DFT results

Formula	Symmetry	Theory	Average volume per atom [Å3/atom]	measured
KLiMoO₄	P6₃	r²SCAN	17.2	-
Ce3Fe2Al13	P-4m2	r²SCAN	18.6	-
FeZrOF5	Cmcm	GGA-PBE	16.8	-
MgAl₂Se₄	R3̄m	r²SCAN+rVV10	23.9	-
CeBe₂C₂	Fddd	GGA-PBE	10.2	-
elpasolite Rb₂KGaF₆	Fm3̄m	r²SCAN	17.0	-
LuMnO3	Pnma	r²SCAN+U	11.0	LuMnO3 (P63cm): volume 11.98 Å³/atom (diffraction)
KSrCl₃	Cmcm	r²SCAN+rVV10	29.7	-
SrSiH₈	I4̄m2	GGA-PBE	9.8	-
CrSO₄·H₂O	C2/c	GGA-PBE	11.4	-
Na4CO4	I-42m	r²SCAN	14.3	-
Li₂FeO₄	I4̄2d	r²SCAN+U	11.4	-
BaAgGe	P-6m2	r²SCAN	28.9	-
Ba₂ZnF₆	I4/mmm	r²SCAN0	14.9	-
LuZrNi2Sn2	R3m	r²SCAN	19.9	-
Mn3Co11Si2	Pm-3m	r²SCAN	11.3	-